MgSbSe₂I (C2/m) was studied in DFT (r2SCAN), where its cell length a equals 13.54 Å, its unit-cell edge length b equals 4.058 Å, its lattice parameter c equals 10.35 Å, its mass per unit volume equals 5.037 g/cm³, its average nearest-neighbor distance ⟨dNN⟩ equals 2.702 Å and its lattice parameter β (conventional cell) equals 91.68 degrees. ZnCuAuRh (Pmmm) was studied in DFT (PBEsol), where its cell length a equals 3.511 Å, its unit-cell edge length b equals 3.864 Å, its lattice parameter c equals 4.046 Å, its mass per unit volume equals 12.97 g/cm³ and its average nearest-neighbor distance ⟨dNN⟩ equals 2.611 Å. ZrHfSi (Ima2) was studied in DFT (r2SCAN), where its cell length a equals 5.236 Å, its unit-cell edge length b equals 6.594 Å, its lattice parameter c equals 6.594 Å, its mass per unit volume equals 8.689 g/cm³ and its average nearest-neighbor distance ⟨dNN⟩ equals 2.744 Å. Within DFT (r2SCAN), SrCaSi (P42/mmc) is found to have a cell length a of 5.246 Å, a lattice parameter c of 7.406 Å, a mass per unit volume of 2.539 g/cm³ and an average nearest-neighbor distance ⟨dNN⟩ of 3.210 Å. Within DFT (r2SCAN), IrRuY (Imma) is found to have a cell length a of 5.161 Å, a unit-cell edge length b of 5.403 Å, a lattice parameter c of 7.633 Å, a mass per unit volume of 11.93 g/cm³, an average nearest-neighbor distance ⟨dNN⟩ of 2.770 Å and a distance from iridium to the closest atom in its first coordination shell of 2.670 Å. Na₂GeMoN₄ (I-4) was studied in DFT (r2SCAN), where its cell length a equals 5.234 Å, its lattice parameter c equals 8.257 Å, its mass per unit volume equals 3.973 g/cm³, its average nearest-neighbor distance ⟨dNN⟩ equals 2.000 Å, its distance from germanium to the closest atom in its first coordination shell equals 1.843 Å and its d_max from Ge to its first coordination shell equals 1.843 Å. Zn₂GeSiP₄ (I-4) was studied in DFT (r2SCAN), where its cell length a equals 5.412 Å, its lattice parameter c equals 10.60 Å, its mass per unit volume equals 3.803 g/cm³, its average nearest-neighbor distance ⟨dNN⟩ equals 2.293 Å and its average bond length from Zn to its 4 closest atoms equals 2.361 Å. Within DFT (r2SCAN), ZnSiN₂ (R3m) (P = 3 GPa) is found to have a cell length a of 3.040 Å, a lattice parameter c of 15.48 Å, a mass per unit volume of 4.887 g/cm³, an average nearest-neighbor distance ⟨dNN⟩ of 1.768 Å, a distance from nitrogen to the closest atom in its first coordination shell of 1.639 Å and a d_max from N to its first coordination shell of 2.087 Å. NiRh₄ (I4/m) was studied in DFT (r2SCAN), where its cell length a equals 5.926 Å, its lattice parameter c equals 3.741 Å, its mass per unit volume equals 11.89 g/cm³, its average nearest-neighbor distance ⟨dNN⟩ equals 2.632 Å, its distance from nickel to the closest atom in its first coordination shell equals 2.642 Å and its d_max from Ni to its first coordination shell equals 2.647 Å. WNiO₄ (P2/c) (-0.75% equibiaxial strain in (010)) was studied in hybrid DFT (HSE06) (remark: not the ground state), where its cell length a equals 4.580 Å, its unit-cell edge length b equals 5.715 Å, its lattice parameter c equals 4.866 Å, its mass per unit volume equals 7.993 g/cm³, its average nearest-neighbor distance ⟨dNN⟩ equals 1.862 Å and its distance from nickel to the closest atom in its first coordination shell equals 2.032 Å. In the lab, WNiO4 (monoclinic wolframite, P2/c) shows a = 4.599, b = 5.664 Å (300 K, powder XRD, on the paper's own axes). Within DFT (r2SCAN), LuAgSSe (R-3m) is found to have a cell length a of 4.321 Å, a lattice parameter c of 33.36 Å, a mass per unit volume of 7.277 g/cm³, an average nearest-neighbor distance ⟨dNN⟩ of 2.681 Å, a distance from selenium to the closest atom in its first coordination shell of 2.744 Å and a d_max from Se to its first coordination shell of 3.061 Å. Within DFT (r2SCAN), LaTeO₃F (P-1) (+1% uniaxial strain parallel to [100]) is found to have a cell length a of 4.676 Å, a unit-cell edge length b of 6.935 Å, a lattice parameter c of 7.412 Å, a mass per unit volume of 4.676 g/cm³, an average nearest-neighbor distance ⟨dNN⟩ of 2.029 Å and a distance from tellurium to the closest atom in its first coordination shell of 1.847 Å. Within DFT (r2SCAN), ordered Cs₀.₂₅K₀.₇₅H (I4/mmm) (P = 4.5 GPa) is found to have a cell length a of 5.475 Å, a lattice parameter c of 10.84 Å, a mass per unit volume of 2.598 g/cm³, an average nearest-neighbor distance ⟨dNN⟩ of 2.644 Å, a distance from cesium to the closest atom in its first coordination shell of 2.738 Å and a d_max from Cs to its first coordination shell of 2.897 Å. Ge₃TaC (Pm-3m) was studied in DFT (r2SCAN), where its cell length a equals 4.237 Å, its mass per unit volume equals 8.972 g/cm³, its average nearest-neighbor distance ⟨dNN⟩ equals 2.294 Å and its average bond length from Ge to its 2 closest atoms equals 2.118 Å. Mg3ZnO4 (P-43m) was studied in DFT (r2SCAN), where its cell length a equals 4.555 Å, its mass per unit volume equals 3.554 g/cm³ and its average nearest-neighbor distance ⟨dNN⟩ equals 1.969 Å. AgAlS2 (R-3m) was studied in DFT (r2SCAN), where its cell length a equals 3.529 Å, its lattice parameter c equals 21.86 Å, its mass per unit volume equals 4.203 g/cm³ and its average nearest-neighbor distance ⟨dNN⟩ equals 2.372 Å. In experiments on AgAlS2 (chalcopyrite, I-42d), the density is 3.94 g/cm³. Within hybrid DFT (HSE06), Au₂Rb₂SeS (Amm2) is found to have a cell length a of 7.049 Å, a unit-cell edge length b of 6.816 Å, a lattice parameter c of 8.277 Å, a mass per unit volume of 5.645 g/cm³, an average nearest-neighbor distance ⟨dNN⟩ of 2.713 Å and an average bond length from S to its 2 closest atoms of 2.315 Å. Within r²SCAN+D3(BJ), ZrTe₂S₆ (C2/m) (-3% equibiaxial strain in (001)) is found to have a cell length a of 11.70 Å, a unit-cell edge length b of 3.635 Å, a lattice parameter c of 10.71 Å, a mass per unit volume of 4.277 g/cm³, an average nearest-neighbor distance ⟨dNN⟩ of 2.598 Å and a distance from zirconium to the closest atom in its first coordination shell of 2.566 Å. Within DFT (r2SCAN), ordered Sn₀.₂Ge₀.₈ (Imma) (+2.4% equibiaxial strain in (100)) is found to have a cell length a of 4.093 Å, a unit-cell edge length b of 4.244 Å, a lattice parameter c of 30.06 Å, a mass per unit volume of 5.207 g/cm³, an average nearest-neighbor distance ⟨dNN⟩ of 2.536 Å and a distance from tin to the closest atom in its first coordination shell of 2.641 Å. Al₅P₃AsSb (R3m) was studied in DFT (r2SCAN), where its cell length a equals 3.995 Å, its lattice parameter c equals 49.12 Å, its mass per unit volume equals 3.115 g/cm³ and its average nearest-neighbor distance ⟨dNN⟩ equals 2.412 Å. Within hybrid DFT (HSE06), Ca₃SeC₃ (P-6m2) (+1% equibiaxial strain in (0001)) is found to have a cell length a of 4.125 Å, a lattice parameter c of 9.219 Å, a mass per unit volume of 2.875 g/cm³, an average nearest-neighbor distance ⟨dNN⟩ of 2.137 Å, a distance from carbon to the closest atom in its first coordination shell of 1.326 Å and a d_max from C to its first coordination shell of 1.326 Å. Within DFT (r2SCAN), Ga₃Ir₃TiHf₂Mg₃ (Imm2) (+2.4% equibiaxial strain in (001)) is found to have a cell length a of 4.571 Å, a unit-cell edge length b of 13.70 Å, a lattice parameter c of 6.124 Å, a mass per unit volume of 10.94 g/cm³, an average nearest-neighbor distance ⟨dNN⟩ of 2.701 Å and a distance from magnesium to the closest atom in its first coordination shell of 2.649 Å. Within DFT (r2SCAN), BaLaAu4 (Cmmm) is found to have a cell length a of 4.782 Å, a unit-cell edge length b of 8.370 Å, a lattice parameter c of 7.941 Å, a mass per unit volume of 11.12 g/cm³, an average nearest-neighbor distance ⟨dNN⟩ of 2.986 Å and an average bond length from Ba to its 14 closest atoms of 3.641 Å. NbMoS₂Se₂ (Amm2) was studied in r²SCAN+D3(BJ), where its cell length a equals 12.54 Å, its unit-cell edge length b equals 3.319 Å, its lattice parameter c equals 5.746 Å, its mass per unit volume equals 5.707 g/cm³, its average nearest-neighbor distance ⟨dNN⟩ equals 2.497 Å and its average bond length from Mo to its 6 closest atoms equals 2.527 Å.